Simulation summary

PtNiGe2 in Pmc21 (+2.4% biaxial strain in the (001) plane, other dimensions held) was studied in PBE, where its density of electronic states g(E) within roughly 0.2 eV on either side of the Fermi level equals 0.358 states/eV per atom, its ΔE vs. the undeformed cell equals 13.98 meV/atom and its ⟨σ∥⟩ (tension positive) equals 5.883 GPa.
Within PBE, SnRuBa2O6 in P4/mmm, tetragonal (+2% uniaxial deformation along [100], cell otherwise fixed) is found to have an average distance from each atom to its closest neighbor of 2.223 Å, a minimum first-shell distance around O of 2.045 Å and a distance from O to its farthest first-shell neighbor of 2.119 Å.
RuNiAl2 in P4/mmm (+1.5% biaxial strain in the (001) plane) was studied in PBE, where its density of electronic states g(E) within roughly 0.2 eV on either side of the Fermi level equals 0.346 states/eV per atom, its average vF equals 5.344 10⁵ m/s, its ΔE vs. the undeformed cell equals 5.632 meV/atom and its ⟨σ∥⟩ (tension positive) equals 4.632 GPa.
Ba2As2O5 in P21/c, monoclinic was studied in WC (remark: doubtful), where its harmonic average of the effective mass of holes over crystal directions equals 3.165 mₑ.
Within PBE, NbZrC in P3m1 is found to have a density of 7.018 g/cm3, an average distance from each atom to its closest neighbor of 2.236 Å, a unit-cell edge length a of 3.213 Å, a unit-cell edge length c of 5.192 Å and an average distance from the Zr site to its 3 nearest neighbors of 2.304 Å.
Within PBE+D3(BJ), titanium tetrachloride in P2/c, monoclinic is found to have a calculated lowest direct band-gap energy E_dir of 2.418 eV.
Within r²SCAN+D3(BJ), ordered WReS0.5Se3.5 in Pm, monoclinic is found to have a minimum first-shell distance around S of 2.354 Å and a distance from S to its farthest first-shell neighbor of 2.399 Å.
Within GW (G0W0 from PBEsol), ordered Ge0.5Si0.5O2 in P21/c, monoclinic is found to have a calculated band-gap energy of 5.51 eV.
Within PBE, PbCdSe2 in P-4m2, tetragonal is found to have a heat of formation of -0.48 eV atom⁻¹.
Within PET-OMAD-S (machine-learned potential), L12 NbCo3 in Pm-3m (-1% biaxial strain in the (001) plane) is found to have a lowest Γ-point phonon frequency excluding acoustic modes (imaginary reported as negative) of 196.8 cm^-1.
VTi3C2N2 in R3m, rhombohedral (-1.5% equibiaxial strain in (0001)) was studied in PBEsol, where its strain along the (0001) plane normal equals 0.972 %.
Within LDA, a sheet of GeS (on the lattice of GeSe) (remark: doubtful) is found to have a harmonic average of the effective mass of holes over crystal directions of 0.331 mₑ.
Within MACE-MPA-0 (machine-learned potential), Ba2ZnBi2 in Ibam (+3% biaxial strain in the (010) plane) is found to have an average volume per atom of 40.4 A^3/atom. In experiments on unstrained Ba2ZnBi2 (Ibam), the volume is 36.96 Å³/atom (200 K, diffraction).
Within PBE, a sheet of HfS2 (on the lattice of HfSe2) is found to have a conduction band minimum below the vacuum level of 4.96 eV.
Mg2Pb2Li2O5 in P-3m1, trigonal was studied in PET-MAD-S 1.6 (machine-learned potential), where its average volume per atom equals 11.9 A^3/atom.
Within HSE06, ordered Ge0.25Si0.75O2 in C2, monoclinic is found to have a calculated band-gap energy of 6.94 eV.